{"formula": "Co7RhNi2", "sg": "P3m1", "xc": "DFT-PBEsol", "net magnetic moment [μB/atom]": 1.32}
{"formula": "1T-TiS2", "sg": "No. 164", "case": "-2% uniaxial deformation along [0001]", "xc": "r2SCAN+D3(BJ)", "volume [Å³/atom]": 18.7, "expt.": "unstrained TiS2 (P-3m1): volume = 19.14 Å³/atom (diffraction)"}
{"formula": "PrTeCl", "sg": "No. 129", "xc": "PBEsol+D3(BJ)", "net magnetic moment [μB/atom]": 0.69}
{"formula": "C8H16N2O8S2", "sg": "No. 2", "case": "under uniaxial strain of -1.5% in the [001] direction, other dimensions fixed", "xc": "HSE06+BSE", "binding energy of the lowest direct exciton [eV]": 2.851}
{"formula": "ordered AuMg0.5Zn0.5", "sg": "No. 123", "xc": "SevenNet-l3i5 (machine-learned potential)", "volume [Å³/atom]": 17.2}
{"formula": "stannite HgCu2SiTe4", "case": "under 4 GPa pressure", "xc": "DFT-HSE06", "volume [Å³/atom]": 26.4}
{"formula": "MnV5Si2", "sg": "No. 115", "xc": "DFT-PBEsol", "density of states within about 0.2 eV of the Fermi level [states/eV per atom]": 0.698}
{"formula": "Pt8Fe", "sg": "No. 139", "xc": "SevenNet-l3i5 (machine-learned potential)", "formation energy [eV/atom]": -0.08}
{"formula": "NiAs-type CrS", "sg": "No. 194", "case": "same cell size and shape as NbS", "xc": "DFT-r2SCAN", "net magnetic moment [μB/atom]": 1.95}
{"formula": "InS", "sg": "Pnnm", "case": "+2.25% shear strain between [010] and [100]", "xc": "DFT-HSE06", "onset of strong absorption (10 per μm) [eV]": 2.623, "reflectance at 589 nm [%]": 26.27, "refractive index at 589 nm": 3.103, "extinction coefficient at 589 nm": 0.000, "refractive index at 193 nm": 1.861, "extinction coefficient at 193 nm": 2.028}
{"formula": "ScGe2", "sg": "No. 63", "case": "[100], [001] shear strain component = +3.38%", "xc": "v2-sregTM", "density of states within about 0.2 eV of the Fermi level [states/eV per atom]": 0.397}
{"formula": "InHf2N", "sg": "No. 166", "case": "-1% uniaxial deformation along [11-20]", "xc": "DFT-r2SCAN", "density of states within about 0.2 eV of the Fermi level [states/eV per atom]": 0.345, "energy relative to the unstrained cell [meV/atom]": 1.310, "uniaxial stress, positive in tension [GPa]": -2.531}
{"formula": "CoIr4Mo3", "sg": "No. 35", "xc": "DFT-PBEsol", "bulk modulus [GPa]": 322}
{"formula": "In2AuNi2Pd", "sg": "No. 65", "xc": "PET-OMat-S (machine-learned potential)", "volume [Å³/atom]": 18.3}
{"formula": "Be5Cd3S4Se4", "sg": "No. 156", "case": "under 12 GPa pressure", "xc": "r2SCAN+D4", "hole mass (harmonic mean over directions) [m_e]": 0.419}
{"formula": "Al6Ag5", "sg": "No. 71", "case": "under 4.5 GPa pressure", "xc": "DFT-PBEsol", "lattice constant a [Å]": 4.212, "lattice constant b [Å]": 6.720, "lattice constant c [Å]": 12.49, "density [g/cm³]": 6.589, "mean distance to the nearest neighbour [Å]": 2.647, "shortest distance from Al to its first shell of neighbours [Å]": 2.619}
{"formula": "Sn4SiCGe4", "sg": "P1", "xc": "BLYP", "computed band gap [eV]": 0.00}
{"formula": "TlBa2SbO6", "sg": "No. 148", "xc": "DFT (LDA)", "hole mass (harmonic mean over directions) [m_e]": 1.814}
{"formula": "Al8As3Sb5", "sg": "R3m", "xc": "MVS", "computed smallest direct gap [eV]": 1.434}
{"formula": "bct Sn", "sg": "No. 139", "xc": "PET-OMat-S (machine-learned potential)", "elastic constant C11 [GPa]": 52.20, "elastic constant C12 [GPa]": 57.70, "elastic constant C13 [GPa]": 34.93, "elastic constant C33 [GPa]": 57.15, "elastic constant C44 [GPa]": 6.18}
{"formula": "Al3Ga3In2As8", "sg": "No. 156", "case": "ordered P3m1 structure with 30% unlike-atom pairs", "xc": "PET-MAD-S 1.6+D3(BJ) (machine-learned potential)", "volume [Å³/atom]": 23.9}
{"formula": "SnMgSSe", "sg": "No. 10", "case": "under 9 GPa pressure", "xc": "DFT (LDA)", "density of states within about 0.2 eV of the Fermi level [states/eV per atom]": 0.093}
{"formula": "Ga3CuAgNi3", "sg": "No. 25", "case": "(100)-plane biaxial strain: +0.75%", "xc": "DFT-r2SCAN", "density of states within about 0.2 eV of the Fermi level [states/eV per atom]": 0.470, "energy relative to the unstrained cell [meV/atom]": 0.839, "mean in-plane stress, positive in tension [GPa]": 1.437}
{"formula": "Nb7Ge", "sg": "No. 200", "xc": "PET-OMat-S (machine-learned potential)", "shear modulus (Hill average) [GPa]": 55.78, "Young's modulus (Hill average) [GPa]": 150.2, "elastic constant C11 [GPa]": 265.3, "elastic constant C12 [GPa]": 111.6, "elastic constant C44 [GPa]": 44.91, "Poisson's ratio (Hill average)": 0.346}
{"formula": "NiRhCo4", "sg": "No. 187", "xc": "vdW-DF", "net magnetic moment [μB/atom]": 1.30}
{"formula": "Co3NiSi8", "sg": "No. 65", "case": "(001)-plane biaxial strain: -2.4%", "xc": "DFT (LDA)", "volume [Å³/atom]": 11.9}
{"formula": "Rh2AgGe", "sg": "Fm-3m", "xc": "DFT-r2SCAN", "elastic constant C44 [GPa]": 17.41, "Poisson's ratio (Hill average)": 0.439, "longitudinal speed of sound in a polycrystal [km/s]": 4.583, "transverse speed of sound in a polycrystal [km/s]": 1.506, "elastic Debye temperature [K]": 209.3}
{"formula": "ReTe2Cl12", "sg": "No. 2", "case": "under uniaxial strain of +2.4% in the [001] direction, other dimensions fixed", "xc": "DFT (LDA)", "net magnetic moment [μB/atom]": 0.20}
{"formula": "Sr3WS6", "sg": "C2/m", "xc": "DFT-PBEsol", "remark": "doubtful: the gap is so narrow that the bands may be inverted", "mean electron effective mass [m_e]": 0.35}
{"formula": "Pt3Co2Fe", "sg": "No. 8", "xc": "optB88-vdW", "remark": "doubtful: it includes the strain energy of another functional's geometry", "formation energy [eV/atom]": -0.01}
{"formula": "LaZr2Ir2", "sg": "I4/mmm", "xc": "vdW-DF", "remark": "doubtful: it includes the strain energy of another functional's geometry", "formation energy [eV/atom]": -0.84}
{"formula": "GaCoRbF6", "sg": "No. 149", "xc": "MGGAC", "largest spin moment on one atom [μB]": 2.792}